Formula, Space group, Method, Formation energy per atom [eV per atom], observed
Mg3Fe8Ti(SO4)8F8, P1, r2SCAN+U, -2.01, -
AcSnGe, I41md, r²SCAN, -0.63, -
Ti2CH, R-3m, r²SCAN, -0.77, -
CdGeIn2P4, Pmn2_1, HSE, -0.24, -
LiZnN, Pnma, r²SCAN, -0.35, "LiZnN (F-43m): formation enthalpy = -137 kJ/mol (powder, high-temperature oxide melt drop solution calorimetry)"
Ni9Au2O13, P2/m, r²SCAN, -0.93, -
C12N4Si15, I-43m, r²SCAN, -0.47, -
PbGd15O24, P1, r²SCAN, -3.55, -
CaFeMoSb2(PO4)6, R3, r2SCAN+U, -2.34, -
CoGa6Na, P4/mmm, r²SCAN, -0.12, -
Ta2In2C, P-3m1, r²SCAN, -0.23, -
BeO2Zn, Ia-3d, r²SCAN, -2.17, -
bixbyite In2O3, Ia-3, r2SCAN+rVV10, -1.91, "formation enthalpy = -925.79 kJ/mol (cubic, 298.15 K)"
K2NiO2, I4/mmm, r2SCAN+U, -1.29, -
Si4Ti3Zr2, Pnma, r²SCAN, -0.96, -
Sr6Ru5O18, R-3, r²SCAN, -2.08, -
Br3Nb2Te, C2/m, r2SCAN+D4, -0.91, -
C4N4S3, Pbcn, r2SCAN+rVV10, 0.55, -
C3NTaWZr2, P3m1, r²SCAN, -0.90, -
vanadyl molybdate, P4/n, r2SCAN+U, -2.15, -
Cu2Nb2O2Rb3Te6Tl, P-1, r²SCAN, -1.06, -
CsMoO7Tc, Pnnm, r2SCAN+U+rVV10, -1.87, -
Ti4W8Au3, I4/mmm, r²SCAN, -0.20, -
TiPtSi, F-43m, GGA-PBEsol, -0.98, -
Al5As4LiSeTe, Pmc2_1, r2SCAN+rVV10, -0.74, -
CaSnTe2, P4/nmm, HSE06+D3, -1.10, -
Sr2ScAlO5, Ima2, r²SCAN, -3.40, -
Ni2PbV, P4/nmm, r²SCAN, 0.00, -
InRhY, P-62m, r²SCAN, -0.83, -
AlMgNaP2, P2_1/c, r²SCAN, -0.79, -
CdHf, P4mm, r²SCAN, -0.09, -
Pd2RhSbTe2, Pnma, GGA-PBEsol, -0.40, -